## CoIr2Zn in Fm-3m
r2SCAN meta-GGA results
volume: 13 Å³ per atom

## Hf2Ga2N in P63/mmc
r2SCAN meta-GGA results
volume: 17 Å³ per atom

## Nb2Mn2FeSi in Cmcm
r2SCAN meta-GGA results
mass per unit volume: 7.71 g/cm³
decomposition energy ΔE_d (compound minus competing phases): 18 meV per atom
cohesive energy of the solid: 5.11 eV/atom
N(E_F): 0.68 per eV per atom

## Pd3AuS4 in P42/m
r2SCAN meta-GGA results
bulk modulus B: 117 GPa

## Cs4Co2W2N7 in P-1
r2SCAN meta-GGA results
remark: the magnetic order is undecided
largest local moment: 2.14 μ_B
magnetization: 0.00 T

## CsNiO2F in Cmcm
r²SCAN+U results
mass per unit volume: 4.68 g/cm³
decomposition energy ΔE_d (compound minus competing phases): 212 meV per atom
N(E_F): 0.23 per eV per atom

## orthorhombic indium monosulfide in Pnnm
r²SCAN+rVV10 results
volume: 24 Å³ per atom
measured: volume 23.29 Å³/atom (diffraction)

## Ge(SO3)(SeO3) in P2_13, Se-site As (AsSe)
the study of a defect (r²SCAN+rVV10, against HSE06's band edges, with one trapped carrier's self-interaction removed) results
dopant formation energy at mid-gap: 1.00 eV

## AlGeSe in R-3m
HSE06+D3 results
volume: 23 Å³ per atom

## MnFe3GeTe2 in P6_3/mmc, elements: metals
r2SCAN meta-GGA results
formation energy of the most stable exchange antisite pair: 0.51 eV

## Nb4Ni3Ge7 in F222
r2SCAN meta-GGA results
shear modulus: 73 GPa
E: 190 GPa

## holmium stannate pyrochlore
G0W0 from r²SCAN results
remark: 4f levels left out
one-shot GW band gap: 5.20 eV